Simulation summary

scheelite F4LiY, geometry: r2SCAN; TASK; theoretical minimum direct energy gap: 10.35 eV [experimental value: band gap 10.48 eV]
CuSO4 (space group Pnma); HSE06+D3; theoretical minimum direct energy gap: 3.94 eV
β-NaFeO2-type GaLiSe2, geometry: r2SCAN; HSE; theoretical minimum direct energy gap: 3.21 eV [experimental value: band gap 3.34 eV (single crystal, 298 K)]
rhombohedral AgO3Ta (space group R3c, #161), geometry: r2SCAN; LAK; theoretical minimum direct energy gap: 2.70 eV
monoclinic AuCl4Rb (space group C2/c, #15); HSEsol; theoretical minimum direct energy gap: 3.38 eV
pyrite-type RuSe2; r2SCANh; theoretical minimum direct energy gap: 1.48 eV
Tl6SI4 (space group P4/mnc), on the r2SCAN+rVV10 structure; G0W0@HSE06; theoretical minimum direct energy gap: 2.68 eV [experimental value: band gap 2.04 eV (direct)]
double perovskite InNbO6Sr2 (space group P21/c, #14); HSEsol; theoretical minimum direct energy gap: 5.55 eV
Li2BeF4 (space group R-3); rev-vdW-DF2; theoretical minimum direct energy gap: 7.54 eV
Li2O (space group Fm-3m), on the r2SCAN structure; G0W0@HSE06; theoretical minimum direct energy gap: 9.17 eV
inverse spinel Fe2NiO4 (space group Imma, #74), structure optimized with r2SCAN+U; G0W0@HSE06; theoretical minimum direct energy gap: 3.45 eV
Li2SiO3 (space group Cmc21), on the r2SCAN structure; G0W0@PBE; theoretical minimum direct energy gap: 8.99 eV
T′-Nd2CuO4 (space group I4/mmm), on the r2SCAN+U structure; r2SCANh (remark: 4f levels left out); theoretical minimum direct energy gap: 2.10 eV
DyVO4 (space group I41/amd); AM05 (remark: 4f levels left out); theoretical minimum direct energy gap: 2.94 eV [experimental value: band gap 3.65 eV (powder, diffuse reflectance)]
ErVO4 (space group I41/amd); RPBE (remark: 4f levels left out); theoretical minimum direct energy gap: 2.91 eV
Rb2In2(Te4O10)(TeO3)2 (space group P-1); vdW-DF2; theoretical minimum direct energy gap: 2.91 eV
Cs3Cu2I5 (space group Pnma), on the r2SCAN+rVV10 structure; HISS; theoretical minimum direct energy gap: 4.33 eV [experimental value: optical gap 4.1 eV (300 K, lowest peak of the photoluminescence excitation spectrum)]
orthorhombic SbZn; r2SCANh; theoretical minimum direct energy gap: 1.06 eV
chalcopyrite LiGaTe2 (space group I-42d), on the r2SCAN+rVV10 structure; r2SCAN0; theoretical minimum direct energy gap: 3.54 eV [experimental value: band gap 2.41 eV (chalcopyrite, single crystal, 298 K)]
fluorite CdF2; r2SCAN+rVV10; theoretical minimum direct energy gap: 4.26 eV [experimental value: smallest direct gap 8.4 eV]
BiTeCl (space group P63mc), on the r2SCAN+rVV10 structure; r2SCAN0; theoretical minimum direct energy gap: 2.63 eV [experimental value: band gap 0.77 eV (an absorption edge that doping may raise slightly, at 5 K, by infrared transmission, on thin flakes)]
pyrite-type NiS2 (space group Pa-3), on the r2SCAN structure; PBE0; theoretical minimum direct energy gap: 3.24 eV
Sr2(VO)3(SeO3)5 (space group Pnma); PBE0; theoretical minimum direct energy gap: 4.86 eV
zircon-type LuVO4 (space group I41/amd); B3LYP; theoretical minimum direct energy gap: 4.78 eV [experimental value: band gap 3.8 eV (single crystal)]